| Formula | Symmetry | Case | observed | Functional | Remark | Result |
|---|---|---|---|---|---|---|
| Ti2SSeTe2 | P3m1 | - | - | rVV10 | - | mean density of states in a window of roughly ±0.2 eV centred on EF 0.490 states/eV per atom |
| Nb-Cu compound NbCu3 | I4/mmm | - | - | AM05 | doubtful: it includes the strain energy of another functional's geometry | formation energy from the elements 0.1 eV atom⁻¹ |
| BaLaCuO4 | I4mm | - | - | PBEsol+DMFT | - | largest persistent d-electron local moment in the paramagnet 0.175 μ_B; largest equal-time local magnetic moment of any d shell 0.936 μ_B; effective mass enhancement 1.378 |
| rock-salt PbTe | - | [111] axis strained uniaxially by +1.2% | unstrained PbTe (rocksalt, Fm-3m): smallest direct gap = 0.32 eV (300 K, direct) | DD-RSH-CAM | - | calculated min. direct gap 1.036 eV |
| indium gallium aluminum nitride (InGaAl2N4) | Amm2 | - | - | PBEsol | without LO-TO splitting | highest phonon wavenumber at q = 0 (without LO–TO splitting) 720 1/cm |
| Hf2SiN | P63/mmc | - | - | SevenNet-0 (machine-learned potential) | - | lowest zone-center optical phonon frequency (negative if imaginary) 52.59 1/cm |
| barium titanium oxide (BaTi2O5) | Pmmn | - | BaTi2O5 (C2): band gap = 3.4 eV (single crystal, optical absorption edge) | evGW@r²SCAN | - | calculated electronic band gap 6.6 eV |
| BaAu2ZnIn | F222 | - | - | LDA | - | mean density of states in a window of roughly ±0.4 eV centred on EF 0.528 states/eV per atom |
| Cu2Tl2Se3S | C2 | under an applied pressure of 4 GPa | - | B1WC | - | atomic volume 23 Å³/atom |
| La3YAs4 | Cmmm | - | - | WC | - | calculated electronic band gap 0.0 eV |
| MgGa2GeN4 | I-42m | -1.5% uniaxial strain along [001] | - | PET-OMat-S (machine-learned potential) | - | lowest zone-center optical phonon frequency (negative if imaginary) 197.1 1/cm |
| Ti-Tl compound Ti2Tl | I4/mmm | - | - | r2SCAN | - | mean density of states in a window of roughly ±0.2 eV centred on EF 0.765 states/eV per atom; ⟨vF⟩ 3.008 10⁵ m/s |
| Sr2AsCl | R-3m | biaxially strained by +1% in the (0001) plane | - | r²SCAN+rVV10 | - | atomic volume 31 Å³/atom |
| magnesium hafnium phosphide (MgHfP2) | R-3m | - | - | HSE06 | - | atomic volume 19 Å³/atom |
| WMoCoAl | F-43m | - | - | PBEsol | - | lowest zone-center optical phonon frequency (negative if imaginary) 155.6 1/cm |
| Ba2In2O5 | I-42m | - | - | PBEsol | - | formation energy from the elements -2.1 eV atom⁻¹ |
| ZrSi2O6 | P-31m | - | - | r2SCAN | - | hole eff. mass (directional harmonic avg.) 1.797 m_e |
| La5AgS8 | F-43m | - | - | r2SCAN | - | calculated electronic band gap 2.5 eV |
| rutile GeO2 | - | [001] axis strained uniaxially by +1.6% | - | r2SCAN | - | mean transverse normal strain -0.526 % |
| gold copper silicide (Au4CuSi) | P4/mmm | - | - | WC | - | calculated electronic band gap 0.0 eV |
| Mg2SnSiN4 | I-42m | - | - | HSE06 | - | calculated min. direct gap 3.204 eV |
| Pt-Cd compound Pt3Cd | Cmmm | - | - | r2SCAN | - | electron-phonon resistivity at 300 K 8 μΩ·cm |
| Ba2InAlO5 | Imma | - | Ba2InAlO5 (P63/mmc): volume = 15.78 Å³/atom (diffraction) | MACE-MPA-0 (machine-learned potential) | - | atomic volume 16 Å³/atom |
| Ca-Ag-In compound CaAg2In | I4/mmm | - | - | MACE-MPA-0 (machine-learned potential) | - | atomic volume 22 Å³/atom |